Crystal, Symmetry, Method, Calculated band-gap energy [eV], experimental value
CuCdAlTe₃, "C222, orthorhombic", HSE06, 1.7, -
orthorhombic MgGeN2, Pna21, DD-RSH-CAM with spin-orbit coupling, 4.8, "MgGeN2 (Pna21): band gap 4.28 eV (film, optical transmittance)"